Simulation summary

According to r2SCAN, Al4Ni3Ag in P-4m2, no. 115 has a lattice parameter along the a axis of 3.693 Å, a c lattice constant of 7.751 Å, a theoretical density of 6.157 g/cm^3, an avg. NN distance rNN of 2.514 Å, a shortest center-to-vertex distance in the Ni coordination polyhedron of 2.498 Å and a maximum distance from Ni to its first-shell neighbors of 2.866 Å.
At the optB88-vdW level, CCl3F3Si in C2/m, no. 12 (remark: without LO-TO splitting) shows a highest optical phonon frequency at Γ of 1143 cm^-1.
At the r2SCAN level, ZnCN2 in P63/mmc, no. 194 (remark: doubtful) shows an effective mass of electrons of 0.49 m0.
At the r2SCAN level, Pb2Mg2SSe3 in P4mm, no. 99 (+1.5% biaxial strain in the (110) plane) shows a hole effective mass (harmonic mean over directions) of 0.287 m0, a strain energy of 3.798 meV/atom and an average of the two in-plane principal stresses (tension taken as positive) of 1.594 GPa.
At the rev-vdW-DF2 level, Zr2BP in Cmcm, no. 63 shows a calculated E_gap of 0.00 eV.
At the rigid-ion Morse (force field) level, SnGe2O6 in P-31m, no. 162 shows a V/N of 10.3 Å³ per atom.
At the CHGNet 0.3.0 (machine-learned potential) level, ordered Al0.5Ga1.5O3 in R3, no. 146 shows a V/N of 9.7 Å³ per atom.
At the PBEsol level, VFe2Ni3 in P4/mmm, no. 123 shows a magnetic moment per atom of 1.03 Bohr magnetons per atom.
At the r2SCANh+SOC level, Pb4Sn2S3Se3 in Cm shows a V/N of 27.9 Å³ per atom.
At the PET-OMat-S (machine-learned potential) level, Sn8GeC7 in P-4 shows a softest optical mode frequency at q = 0 (negative if unstable) of -92.90 cm^-1.
According to r2SCAN, Li2MgNi3H9 in P-3m1, no. 164 (+3% biaxial strain in the (0001) plane, other dimensions held) (remark: doubtful) has a strain energy of 8.622 meV/atom.
At the HSE06 level, BaSrNH in P63mc shows a photon energy at which the absorption coefficient reaches 10 μm⁻¹ of 2.773 eV, a reflectivity R(λ = 589 nm) of 19.49 %, an optical constant n at 589 nm of 2.581, an absorption index k at 589 nm of 0.000, an optical constant n at 193 nm of 1.388 and an absorption index k at 193 nm of 1.477.
At the PBEsol level, Y3Si7 in Cmmm, no. 65 (on the lattice of Y3Ge7) shows a density of electronic states g(E) within roughly 0.2 eV on either side of the Fermi level of 0.409 states/eV per atom.
According to r2SCAN, PbZrN2 in I-42d, no. 122 has a V/N of 18.6 Å³ per atom.
At the r2SCAN+rVV10 level, C12H9NOS2 in P21/c shows a V/N of 10.6 Å³ per atom. Experimentally, C12H9NOS2 (P21/c) has a volume of 11.04 Å³/atom (100 K, diffraction).
According to PBEsol, Nb2Si in I4/mcm, no. 140 has a density of electronic states g(E) within roughly 0.2 eV on either side of the Fermi level of 0.691 states/eV per atom.
According to HSEsol, TmCsTe2 in R-3m, no. 166 (on the lattice of TmTlTe2) has a magnetic moment per atom of 0.50 Bohr magnetons per atom.
At the r2SCAN level, alpha-CdP2 shows a V/N of 23.3 Å³ per atom. In the lab, CdP2 (Pna21) shows a volume of 23.07 Å³/atom (diffraction).
At the PBEsol level, CaO6Cl2 in C2/c, no. 15 shows a bulk modulus B of 32 GPa.
At the r2SCAN level, Al3NAs2 in P-3m1, no. 164 shows a theoretical density of 4.650 g/cm^3, an avg. NN distance rNN of 2.398 Å, a lattice parameter along the a axis of 3.390 Å, a c lattice constant of 8.785 Å and an average distance from the N site to its 6 nearest neighbors of 2.261 Å.
According to PBEsol, Sn5Pb4Si3 in P3m1 (at 2 GPa) has a calculated E_gap of 0.00 eV.
At the r2SCAN level, Au8AgSn2 in C2/m, no. 12 (-1.5% uniaxial strain along [100], other dimensions held) shows a density of electronic states g(E) within roughly 0.4 eV on either side of the Fermi level of 0.272 states/eV per atom.
According to r2SCAN, Al2SSe2 in Immm, no. 71 has an effective mass of electrons of 1.04 m0.
At the PBEsol level, Nd2CuO4 in I4/mmm shows a density of electronic states g(E) within roughly 0.2 eV on either side of the Fermi level of 1.673 states/eV per atom, a spin polarization near the Fermi level of 95.40 % and a largest on-site spin moment of 2.716 μB. In experiments on it, the ordered moment is 1.3 μB (for Nd, 0.4 K, neutron diffraction).